DFT results

According to GGA-PBEsol, hexagonal Na$_6$CSe (P$\bar{6}$m2) has a formation enthalpy of 0.2 eV atom⁻¹. At the DFT-LDA level, tetragonal FeMnCr$_4$B$_4$ (P4/m) (on the lattice of Mo4MnFeB4) shows a DOS within ~0.2 eV of E$_F$ of 0.942 states/eV per atom, a spin polarization around the Fermi energy of 14.18 % and a highest spin moment of any atom of 1.778 μ_B. At the GGA-PBE level, orthorhombic Sn$_2$Ag$_3$Au$_3$ (Amm2) (-2.4% biaxial strain in the (001) plane) shows a volume of 19 Å³ per atom. At the r²SCAN+rVV10 level, trigonal Mo$_2$W (P$\bar{3}$m1) (+2.4% biaxial strain in the (0001) plane) shows a DOS within ~0.2 eV of E$_F$ of 0.519 states/eV per atom, a Fermi velocity averaged over the Fermi surface of 7.559 10⁵ m/s, an E$_{strain}$ of 26.73 meV/atom and a direction-averaged in-plane stress σ$_{ip}$ (positive for tension) of 11.08 GPa. According to revPBE, B2 CdAu (+2.4% biaxial strain in the (001) plane) has a DOS within ~0.2 eV of E$_F$ of 0.257 states/eV per atom, a Fermi velocity averaged over the Fermi surface of 14.87 10⁵ m/s, an E$_{strain}$ of 5.647 meV/atom and a direction-averaged in-plane stress σ$_{ip}$ (positive for tension) of 1.368 GPa. At the DFT-LDA level, monoclinic ordered Ta$_{0.25}$Nb$_{0.75}$P (C2) (+2% uniaxial strain along [100]) shows an E$_{strain}$ of 7.558 meV/atom and a uniaxial normal stress (compression negative) of 7.782 GPa. According to WC, rocksalt PbSe (Fm$\bar{3}$m) has a volume of 28 Å³ per atom. In experiments on it, the volume is 28.67 Å³/atom (298 K, diffraction). At the r²SCAN level, rocksalt AlN (-1.6% biaxial strain in the (111) plane) shows a lattice parameter a of 3.994 Å, a theoretical density of 4.274 g/cm3, a mean distance to the closest neighbouring atom of 1.997 Å, a shortest Al nearest-neighbour distance of 1.997 Å, a longest Al bond length in the first coordination shell of 1.997 Å and a lattice strain Δd/d$_0$ of the (111) planes of 0.231 %. In the lab, unstrained AlN (Fm-3m) shows a = 4.045 Å (powder). In the lab, unstrained AlN (P63mc) shows a density of 3.28 g/cm³ (substrate ceramic). According to PET-MAD-S 1.6 (machine-learned potential), monoclinic Sn$_3$InAu (Cc) has a VRH shear modulus G of 16.44 GPa and a Young's modulus E in the Hill approximation of 44.81 GPa. At the GGA-PBEsol level, orthorhombic ordered Ga$_{0.5}$Al$_{0.5}$As (Pmc2$_1$) shows a harmonic mean of the directional hole effective masses of 0.184 m_0. According to MACE-MPA-0 (machine-learned potential), tetragonal TaHf$_2$AlO$_8$ (I$\bar{4}$) has a lowest ω$_{opt}$(Γ) (< 0 if imaginary) of 59.98 1/cm. At the GGA-PBE level, tetragonal CdS (I$\bar{4}$m2) (on the lattice of MnS) (remark: doubtful) shows an average electron effective mass of 0.15 m_0. Experimentally, unstrained CdS (P63mc) has an electron mass of 0.2 m_e (0 K). According to MACE-MPA-0 (machine-learned potential), B2 ZnMn (Pm$\bar{3}$m) (+1.6% biaxial strain in the (001) plane) has a volume of 14 Å³ per atom. In the lab, unstrained ZnMn (Pm-3m) shows a volume of 14.47 Å³/atom (diffraction). According to DFT-LDA, an ultrathin sheet of ordered WS$_{1.5}$Se$_{0.5}$ has a calculated smallest direct gap of 1.866 eV. According to rev-vdW-DF2, Bi2MnGeTe5 (P3m1) has a volume of 31 Å³ per atom. According to GGA-PBE, orthorhombic Fe$_2$TiHfH$_2$ (Amm2) (-1.6% biaxial strain in the (001) plane) has a longest Hf bond length in the first coordination shell of 2.365 Å and a lattice strain Δd/d$_0$ of the (001) planes of 1.545 %. At the GGA-PBE level, cubic ordered AlAs$_{0.25}$P$_{0.75}$ (P$\bar{4}$3m) shows a static dielectric constant κ of 11. According to PBE+D3(BJ), monoclinic ordered Cd$_{0.5}$Hg$_{0.5}$Cl$_2$ (C2/m) has a theoretical density of 4.914 g/cm3, a mean distance to the closest neighbouring atom of 2.662 Å, a lattice parameter a of 11.90 Å, a unit-cell parameter b of 3.892 Å, a c of 6.757 Å and a conventional-cell β of 100.8 deg. At the GGA-PBEsol level, cubic MnO$_2$ (Fd$\bar{3}$m) (no spin) shows a volume of 10 Å³ per atom. When MnO2 (P42/mnm) is measured, the volume is 9.30 Å³/atom (diffraction). At the r²SCAN level, orthorhombic SnTiSi$_2$O$_8$ (Pmmm) (remark: doubtful: it includes the strain energy of another functional's geometry) shows a formation enthalpy of -2.6 eV atom⁻¹. At the GGA-PBE level, tetragonal In$_3$Mg (P4/mmm) (started as P4/mmm) shows a lowest ω$_{opt}$(Γ) (< 0 if imaginary) of 32.77 1/cm. According to DFT-LDA, w-BN (P6$_3$mc) has a volume of 6 Å³ per atom. As measured, BN (F-43m) has a volume of 5.91 Å³/atom (diffraction). At the GGA-PBE level, CdZnTe2 (P3m1) (remark: without LO-TO splitting) shows a highest phonon wavenumber at q = 0 (without LO–TO splitting) of 165 1/cm. At the revPBE level, Pt3Co2Ni (Cmmm) shows a calculated energy gap of 0.0 eV. According to PET-OMat-S (machine-learned potential), trigonal ZnSiN$_2$ (P3m1) (remark: without LO-TO splitting) has a highest phonon wavenumber at q = 0 (without LO–TO splitting) of 979 1/cm. At the SevenNet-l3i5 (machine-learned potential) level, rhombohedral ordered Hf$_{0.5}$Zr$_{0.5}$O$_2$ (R$\bar{3}$m) shows a volume of 11 Å³ per atom. According to r²SCAN, orthorhombic Ti$_2$HfBa$_3$O$_9$ (Amm2) (-2.4% uniaxial strain along [001]) has a volume of 13 Å³ per atom. According to PBE+D3(BJ), MoReS3Te (P3m1) (-1% biaxial strain in the (0001) plane) has a lattice parameter a of 3.144 Å, a c of 12.76 Å, a theoretical density of 7.693 g/cm3, a mean distance to the closest neighbouring atom of 2.450 Å, a shortest Re nearest-neighbour distance of 2.349 Å and a longest Re bond length in the first coordination shell of 2.349 Å. At the GGA-PBE level, monoclinic Mo$_3$W$_3$Ta (Cm) (-0.5% biaxial strain in the (001) plane) shows a DOS within ~0.2 eV of E$_F$ of 0.454 states/eV per atom, an E$_{strain}$ of 1.319 meV/atom and a direction-averaged in-plane stress σ$_{ip}$ (positive for tension) of -2.279 GPa. At the vdW-DF-C09 level, α-CaH$_2$ (+6.75% shear strain between [001] and [100]) shows an E$_{strain}$ of 6.454 meV/atom and a shearing stress of 2.650 GPa. At the DFT-LDA level, MgCd2Zn3O6 (P3m1) (+2% biaxial strain in the (0001) plane, other dimensions held) shows an E$_{strain}$ of 8.116 meV/atom and a direction-averaged in-plane stress σ$_{ip}$ (positive for tension) of 5.188 GPa. According to GGA-PBE, monoclinic InCu$_2$ScO$_4$ (P2/m) (remark: doubtful) has a harmonic mean of the directional hole effective masses of 4.152 m_0.